First-principles data

We ran WC on Ba1 Fe2 P2 in I4/mmm and found that its electronic DOS in a window of about ±0.2 eV centered on the Fermi energy is 0.506 states/eV per atom.
When TiP-type zirconium monoarsenide (+3.6% biaxial strain in the (0001) plane, other dimensions held) is calculated with GGA-PBE, the electronic DOS in a window of about ±0.2 eV centered on the Fermi energy is 0.359 states/eV per atom.
We ran r2SCAN meta-GGA on rutile ruthenium(IV) oxide (+0.5% uniaxial strain along [001]) and found that its electronic DOS in a window of about ±0.2 eV centered on the Fermi energy is 0.478 states/eV per atom, its intraband plasma frequency ωp (isotropic average) is 3.369 eV, its ħω_p,ab is 3.434 eV, its c-axis Drude plasma frequency is 3.235 eV, its direction-averaged ρλ is 14.78 10⁻¹⁶ Ω m² and its in-plane ρ0 × λ (⊥ c) is 14.23 10⁻¹⁶ Ω m². In the lab, RuO2 (P42/mnm) shows a plasma energy of 3.16 eV (in the basal plane, for light polarised along a, at 10 K and at room temperature, from optical reflectivity, on a single crystal). In the lab, unstrained RuO2 (P42/mnm) shows a plasma energy of 5.22 eV (Drude term of Drude-Lorentz fit, bulk).
When C1 N2 Ti2 V1 in I4mm (on the lattice of Ti2HfCN2) is calculated with GGA-PBE, the electronic DOS in a window of about ±0.2 eV centered on the Fermi energy is 0.521 states/eV per atom.
When AlB2-type zirconium diboride is calculated with GGA-PBE, the electronic DOS in a window of about ±0.2 eV centered on the Fermi energy is 0.100 states/eV per atom, the Hill-averaged shear modulus GH is 232.4 GPa, the isotropic Young's modulus in the Voigt–Reuss–Hill (VRH) scheme is 526.6 GPa, the stiffness matrix element C11 is 565.4 GPa, the stiffness matrix element C12 is 54.39 GPa and the stiffness matrix element C13 is 120.6 GPa. When it is measured, the shear modulus is 225 GPa (298 K, common value for TiB2, ZrB2 and HfB2), the Young's modulus is 503 GPa (hexagonal), the C11 is 568 GPa (hexagonal), the C12 is 56.9 GPa (single crystal, 300 K) and the C13 is 121 GPa (hexagonal).
When inverse perovskite Lu₃InN is calculated with DFT-LDA, the electronic DOS in a window of about ±0.2 eV centered on the Fermi energy is 0.348 states/eV per atom.
When Ir1 Li1 in P6̄m2 is calculated with vdW-DF-cx, the electronic DOS in a window of about ±0.2 eV centered on the Fermi energy is 0.649 states/eV per atom.
We ran GGA-PBEsol on beta-tin (-0.8% biaxial strain in the (001) plane) and found that its electronic DOS in a window of about ±0.2 eV centered on the Fermi energy is 0.460 states/eV per atom, its average Fermi velocity is 12.96 10⁵ m/s, its intraband plasma frequency ωp (isotropic average) is 9.145 eV, its ħω_p,ab is 9.433 eV, its c-axis Drude plasma frequency is 8.540 eV and its direction-averaged ρλ is 8.279 10⁻¹⁶ Ω m².
When Al1 As2 Ga1 in R3̄m is calculated with GGA-PBE, the electronic DOS in a window of about ±0.2 eV centered on the Fermi energy is 0.502 states/eV per atom and the average Fermi velocity is 7.282 10⁵ m/s.
We ran DFT-LDA on C1 Mg1 Ni3 in Pm3̄m and found that its electronic DOS in a window of about ±0.2 eV centered on the Fermi energy is 0.871 states/eV per atom.
When TaRhCo2 in P4/mmm is calculated with GGA-PBE, the electronic DOS in a window of about ±0.2 eV centered on the Fermi energy is 0.829 states/eV per atom and the average Fermi velocity is 3.091 10⁵ m/s.
When Ag1 Al1 in P6₃/mmc is calculated with DFT-LDA, the electronic DOS in a window of about ±0.2 eV centered on the Fermi energy is 0.284 states/eV per atom and the average Fermi velocity is 9.494 10⁵ m/s.
We ran r2SCAN meta-GGA on Al1 Li2 Ti1 in Fm3̄m and found that its electronic DOS in a window of about ±0.2 eV centered on the Fermi energy is 0.550 states/eV per atom, its average Fermi velocity is 3.544 10⁵ m/s, its Hill-averaged shear modulus GH is 50.02 GPa, its isotropic Young's modulus in the Voigt–Reuss–Hill (VRH) scheme is 118.3 GPa, its stiffness matrix element C11 is 95.68 GPa and its stiffness matrix element C12 is 45.15 GPa.
When Co2 Si2 Zr1 in I4/mmm is calculated with DFT-LDA, the electronic DOS in a window of about ±0.2 eV centered on the Fermi energy is 0.509 states/eV per atom.
When HfMoC in P3m1 is calculated with GGA-PBE, the electronic DOS in a window of about ±0.2 eV centered on the Fermi energy is 0.658 states/eV per atom and the average Fermi velocity is 2.180 10⁵ m/s.
We ran GGA-PBEsol on Pt5AlP in P4/mmm and found that its electronic DOS in a window of about ±0.2 eV centered on the Fermi energy is 0.139 states/eV per atom, its Hill-averaged shear modulus GH is 85.49 GPa, its isotropic Young's modulus in the Voigt–Reuss–Hill (VRH) scheme is 230.2 GPa, its stiffness matrix element C11 is 336.9 GPa, its stiffness matrix element C12 is 236.5 GPa and its stiffness matrix element C13 is 178.1 GPa.
When hcp yttrium in P6₃/mmc is calculated with AM05, the electronic DOS in a window of about ±0.2 eV centered on the Fermi energy is 1.936 states/eV per atom and the average Fermi velocity is 2.663 10⁵ m/s.
We ran GGA-PBEsol on hexagonal titanium diboride and found that its electronic DOS in a window of about ±0.2 eV centered on the Fermi energy is 0.125 states/eV per atom, its Hill-averaged shear modulus GH is 269.7 GPa, its isotropic Young's modulus in the Voigt–Reuss–Hill (VRH) scheme is 604.6 GPa, its stiffness matrix element C11 is 675.7 GPa, its stiffness matrix element C12 is 71.31 GPa and its stiffness matrix element C13 is 111.3 GPa. In the lab, it shows a shear modulus of 237 GPa (ceramic), a Young's modulus of 560 GPa (ceramic, >95% dense), a C11 of 654.4 GPa (single crystal, 300 K), a C12 of 48 GPa (single crystal, dynamic resonance) and a C13 of 101 GPa (hexagonal).
We ran GGA-PBE on Al2 Ta1 Ti1 in I4/mmm and found that its electronic DOS in a window of about ±0.2 eV centered on the Fermi energy is 0.621 states/eV per atom and its average Fermi velocity is 4.329 10⁵ m/s.
When CsCl-type ruthenium monosilicide (+1.5% uniaxial strain along [110]) is calculated with r2SCAN meta-GGA (remark: doubtful), the electronic DOS in a window of about ±0.2 eV centered on the Fermi energy is 0.101 states/eV per atom.
When CuAl3 in Pm-3m is calculated with GGA-PBE, the electronic DOS in a window of about ±0.2 eV centered on the Fermi energy is 0.358 states/eV per atom and the average Fermi velocity is 12.26 10⁵ m/s.
When Mo1 N2 Ti1 in P6̄m2 (on the lattice of HfTiN2) is calculated with r2SCAN meta-GGA, the electronic DOS in a window of about ±0.2 eV centered on the Fermi energy is 0.679 states/eV per atom, the average Fermi velocity is 3.023 10⁵ m/s, the intraband plasma frequency ωp (isotropic average) is 4.177 eV, the ħω_p,ab is 4.226 eV, the c-axis Drude plasma frequency is 4.077 eV and the direction-averaged ρλ is 9.530 10⁻¹⁶ Ω m².
When CuNi2Si in Fm-3m is calculated with WC, the electronic DOS in a window of about ±0.2 eV centered on the Fermi energy is 0.523 states/eV per atom and the average Fermi velocity is 5.985 10⁵ m/s.
We ran r2SCAN meta-GGA on bcc potassium (-2.4% biaxial strain in the (110) plane, other dimensions held) and found that its electronic DOS in a window of about ±0.2 eV centered on the Fermi energy is 0.690 states/eV per atom, its average Fermi velocity is 8.993 10⁵ m/s, its intraband plasma frequency ωp (isotropic average) is 4.317 eV, its direction-averaged ρλ is 22.23 10⁻¹⁶ Ω m², its strain-induced change in total energy is 2.234 meV per atom and its average in-plane stress (tensile positive) is -0.209 GPa. Measurements on unstrained K (Im-3m) find a plasma energy of 3.9 eV.
We ran WC on W in Im-3m and found that its electronic DOS in a window of about ±0.2 eV centered on the Fermi energy is 0.454 states/eV per atom and its average Fermi velocity is 8.261 10⁵ m/s.
When B2 MgLa (+1% uniaxial strain along [001]) is calculated with GGA-PBE, the electronic DOS in a window of about ±0.2 eV centered on the Fermi energy is 0.992 states/eV per atom, the average Fermi velocity is 3.648 10⁵ m/s, the strain-induced change in total energy is 0.393 meV per atom and the axial stress under uniaxial loading (tensile positive) is 0.316 GPa.
When Mo1 Ru2 in I4/mmm is calculated with GGA-PBEsol, the electronic DOS in a window of about ±0.2 eV centered on the Fermi energy is 1.257 states/eV per atom, the average Fermi velocity is 4.431 10⁵ m/s, the intraband plasma frequency ωp (isotropic average) is 7.929 eV, the ħω_p,ab is 8.352 eV, the c-axis Drude plasma frequency is 7.006 eV and the direction-averaged ρλ is 4.335 10⁻¹⁶ Ω m².
When Mo1 Rh1 Ta1 W1 in F4̄3m is calculated with GGA-PBE, the electronic DOS in a window of about ±0.2 eV centered on the Fermi energy is 1.213 states/eV per atom and the average Fermi velocity is 3.156 10⁵ m/s.
When rocksalt titanium nitride (+2% uniaxial strain along [111]) is calculated with RPBE, the electronic DOS in a window of about ±0.2 eV centered on the Fermi energy is 0.452 states/eV per atom, the average Fermi velocity is 6.626 10⁵ m/s, the intraband plasma frequency ωp (isotropic average) is 7.404 eV, the ħω_p,ab is 7.484 eV, the c-axis Drude plasma frequency is 7.241 eV and the direction-averaged ρλ is 6.184 10⁻¹⁶ Ω m². Experiment gives unstrained TiN (Fm-3m) a plasma energy of 7 eV.
We ran DFT-LDA on ScAu2Mg in Fm-3m and found that its electronic DOS in a window of about ±0.2 eV centered on the Fermi energy is 0.495 states/eV per atom and its average Fermi velocity is 7.468 10⁵ m/s.
When C1 Hf1 Ta1 in P3m1 (on the lattice of HfMoC) is calculated with r2SCAN meta-GGA, the electronic DOS in a window of about ±0.2 eV centered on the Fermi energy is 0.780 states/eV per atom, the average Fermi velocity is 3.492 10⁵ m/s, the intraband plasma frequency ωp (isotropic average) is 4.829 eV, the ħω_p,ab is 4.852 eV, the c-axis Drude plasma frequency is 4.782 eV and the direction-averaged ρλ is 8.496 10⁻¹⁶ Ω m².
When MoP in P-6m2 is calculated with AM05, the electronic DOS in a window of about ±0.2 eV centered on the Fermi energy is 0.379 states/eV per atom, the average Fermi velocity is 6.374 10⁵ m/s, the intraband plasma frequency ωp (isotropic average) is 5.598 eV, the ħω_p,ab is 5.291 eV, the c-axis Drude plasma frequency is 6.166 eV and the direction-averaged ρλ is 11.00 10⁻¹⁶ Ω m².